Computed values

HSE06@PBE run on AlGa2N4Y [Pm, no. 6], under biaxial strain of +0.8% in the (001) plane finished: calculated direct gap Eg,dir = 3.034 eV
DFT (PBEsol) run on Si3V [Pm-3n, no. 223] finished: volume per atom = 13.2 Å3/atom
PET-MAD-S 1.6 (machine-learned potential) run on C2GeTa [P63mc, no. 186] finished: lowest optical-branch frequency at the BZ center (negative for an imaginary mode) = 65.36 1/cm
PET-OMat-S (machine-learned potential) run on Ge2MoPd [P21, no. 4] finished: lowest optical-branch frequency at the BZ center (negative for an imaginary mode) = 87.63 1/cm
DFT (PBE) run on 2H-SiC [P63mc], +1% biaxial strain in the (0001) plane finished: total energy per atom referenced to zero strain = 3.582 meV per atom, mean in-plane normal stress in the tension-positive convention = 5.609 GPa
DFT (PBEsol) run on Ba5Bi3 [P63/mcm, no. 193], -1% [1-100] uniaxial strain (remark: doubtful) finished: density of states within about 0.4 eV of the Fermi energy = 0.436 states/eV per atom
optB88-vdW run on NbW [Cmmm] (remark: without LO-TO splitting) finished: maximum zone-center phonon frequency (no LO-TO splitting) = 226 1/cm
rev-vdW-DF2 run on Ga3AlN3Sb [P3m1], +1% biaxial strain in the (0001) plane finished: calculated bandgap = 0.00 eV
PBE0 run on Sc3InAl2N6 [P4mm], +1.6% biaxial strain in the (001) plane, other dimensions held finished: calculated direct gap Eg,dir = 2.283 eV
DFT (PBEsol) run on ordered Hf0.5Zr0.5O2 [P21/c, no. 14] finished: calculated direct gap Eg,dir = 3.720 eV
DFT (PBE) run on Mo3S4Se2, atomically thin sheet (remark: doubtful) finished: conduction band minimum below the vacuum level = 4.42 eV
optB88-vdW run on CHfN2Nb2 [P3m1, no. 156], shear strain of +4.5% between the [1-100] and [0001] directions finished: density of states within about 0.2 eV of the Fermi energy = 0.413 states/eV per atom
LAK run on AgCrO2 [C2/m], -3% biaxial strain in the (100) plane finished: magnetization M = 0.00 μB/atom
PET-OMAD-S (machine-learned potential) run on Ca2N2Zn [I4/mmm, no. 139] finished: incompressibility = 83 GPa
DFT-LDA run on BiGeSbTe4, atomically thin sheet finished: conduction band minimum below the vacuum level = 4.48 eV
PBE0+D3(BJ)-ATM run on Y2ScInN4 [Cm], +2% biaxial strain in the (001) plane finished: calculated bandgap = 2.72 eV
DFT-LDA run on YSc2N3 [P-3m1], -1% biaxial strain in the (10-10) plane finished: calculated bandgap = 0.00 eV
DFT (PBE) run on BiLi2NbO6 [Amm2, no. 38], -1.5% [010] uniaxial strain finished: volume per atom = 15.3 Å3/atom
PET-MAD-S 1.6+D3(BJ) (machine-learned potential) run on ordered Bi2S1.5Te1.5 [C2/m, no. 12] finished: lowest optical-branch frequency at the BZ center (negative for an imaginary mode) = 20.57 1/cm
rVV10 run on ordered Ge0.5Sn0.5S1.5Se0.5 [P3m1, no. 156], same cell size and shape as ZrSnS3Se finished: Hill shear modulus = 14.83 GPa, VRH Young's modulus = 37.08 GPa, stiffness matrix element C11 = 86.39 GPa, stiffness matrix element C12 = 31.02 GPa, stiffness matrix element C13 = 9.94 GPa, stiffness matrix element C33 = 18.17 GPa
HSE06@PBE run on Mg2PCl [R3m], -1.2% biaxial strain in the (0001) plane finished: calculated bandgap = 1.01 eV
r2SCAN meta-GGA run on ordered Mg0.5Zn0.5O [Cm, no. 8], under an applied pressure of 2 GPa finished: distance from Mg to its farthest first-shell neighbor = 1.962 Å, (V − V0)/V0 = -1.392 %
DFT (PBE) run on CuScTe2 [R-3m, no. 166] finished: volume per atom = 24.4 Å3/atom
r2SCAN meta-GGA run on SiGe5P8 [Pm] finished: ⟨dNN⟩ (P site, 3-fold coordination) = 2.323 Å
DFT (PBE) run on FeMnO6Sr2 [Fm-3m, no. 225] finished: unit-cell edge length a = 7.714 Å, mass density = 5.527 g/cm3, ⟨dNN⟩ = 2.086 Å, minimum distance from Mn to its nearest neighbors = 1.932 Å, distance from Mn to its farthest first-shell neighbor = 1.932 Å
r2SCAN meta-GGA run on HfZr2TiO8 [I-42m] finished: calculated bandgap = 3.91 eV
optB88-vdW run on Ruddlesden–Popper Sr3Ti2O7 [I4/mmm], -2.4% uniaxial strain along [110] finished: calculated direct gap Eg,dir = 2.175 eV
DFT (PBE) run on LaLu2O6Y [Pm, no. 6], -2% [100] uniaxial strain finished: volume per atom = 14.0 Å3/atom
PET-MAD-S 1.6 (machine-learned potential) run on β-As2Ni, under biaxial strain of +0.8% in the (001) plane finished: volume per atom = 16.5 Å3/atom; vs experiment: unstrained As2Ni (Pnnm): volume = 16.29 Å³/atom (diffraction)
DFT (PBEsol) run on F4KLu [R-3m, no. 166] (remark: doubtful) finished: volume per atom = 14.9 Å3/atom
Stillinger-Weber (force field) run on Hg2SeTe [P3m1], +1.2% uniaxial strain along [11-20] finished: volume per atom = 31.0 Å3/atom
DFT (PBEsol) run on HfNbSi4Ti2 [Pmmm, no. 47], under biaxial strain of +0.75% in the (100) plane finished: unit-cell edge length a = 3.598 Å, lattice parameter b = 4.489 Å, cell parameter along the c axis = 7.628 Å, mass density = 6.463 g/cm3, ⟨dNN⟩ = 2.595 Å, minimum distance from Hf to its nearest neighbors = 2.688 Å